Computed values

We ran PET-OMat-S (machine-learned potential) on ordered ZnSiP₀.₅As₁.₅ [C2, #5] (+3% (001) biaxial strain) and found that its average volume per atom is 22.3 Å^3/atom. We ran vdW-DF3-opt1 on laitakarite (Bi₄Se₃) and found that its average volume per atom is 30.0 Å^3/atom. When it is measured, the volume is 30.08 Å³/atom (diffraction). We ran DFT (LDA) on ordered Cs₀.₅Rb₀.₅Te [Pmc2₁, #26] and found that its average volume per atom is 38.6 Å^3/atom. We ran DFT-r2SCAN on Mg₃ZrIr₄ [Im3̄m, #229] and found that its average volume per atom is 15.5 Å^3/atom. We ran r2SCAN+rVV10 on LiNiAl2 [Fm-3m] and found that its average volume per atom is 12.4 Å^3/atom. We ran rev-vdW-DF2 on YGaO2S [P4mm] and found that its average volume per atom is 15.5 Å^3/atom. We ran HSEsol on VSnO₄ [I4₁md, #109] and found that its average volume per atom is 10.6 Å^3/atom. When YBiV₂O₈ [I4̄m2, #119] is calculated with PET-OMat-S (machine-learned potential), the average volume per atom is 14.3 Å^3/atom. When K₃RbCdAs₂ [R3m, #160] is calculated with r2SCAN+D3(BJ)-ATM, the average volume per atom is 38.7 Å^3/atom. We ran DFT-HSE06 on ScPb [Cmcm, #63] and found that its average volume per atom is 25.1 Å^3/atom. When Rb₂BiSbO₄ [C2, #5] is calculated with CHGNet 0.3.0+D3(BJ) (machine-learned potential), the average volume per atom is 20.5 Å^3/atom. We ran DFT-r2SCAN on Na₃WO₃F₃ [R3, #146] and found that its average volume per atom is 13.2 Å^3/atom. When Ag₂HgSnS₄ [I4̄2m, #121] (+1% [001] uniaxial strain) is calculated with optB88-vdW, the average volume per atom is 25.9 Å^3/atom. When Cd₃Zn₃SeTe₅ [P3m1, #156] (pressurized to 1.5 GPa) is calculated with DFT-HSE06, the average volume per atom is 30.1 Å^3/atom. When TiGe [P2₁/m, #11] is calculated with DFT-PBEsol, the average volume per atom is 15.6 Å^3/atom. We ran DFT-r2SCAN on TaRu3 [Pm-3m] and found that its average volume per atom is 14.5 Å^3/atom. We ran PET-MAD-S 1.6 (machine-learned potential) on ringwoodite (Mg₂SiO₄) (-1.5% [111] uniaxial strain) and found that its average volume per atom is 9.3 Å^3/atom. As measured, unstrained Mg2SiO4 (Fd-3m) has a volume of 9.36 Å³/atom (diffraction). When Sc2Sb [P4/nmm] is calculated with HSEsol, the average volume per atom is 22.4 Å^3/atom. Experimentally, it has a volume of 23.09 Å³/atom (293 K, diffraction). We ran DFT-PBEsol on AgPbSeF [P4/nmm, #129] (-1% (001) biaxial strain) and found that its average volume per atom is 19.4 Å^3/atom. When AgHg₂InS₄ [I4̄2m, #121] is calculated with DFT-r2SCAN, the average volume per atom is 25.3 Å^3/atom. We ran DFT-PBEsol on elpasolite Cs₂NaLuF₆ and found that its average volume per atom is 17.9 Å^3/atom. When rock-salt CaSe [Fm3̄m, #225] is calculated with DFT (LDA), the average volume per atom is 24.4 Å^3/atom. We ran DFT-r2SCAN on Ba₂AgCu [P4/mmm, #123] and found that its average volume per atom is 32.0 Å^3/atom. We ran r2SCAN+SOC on ordered BaSr₀.₅Ca₃.₅Mg [I4mm, #107] and found that its average volume per atom is 43.8 Å^3/atom.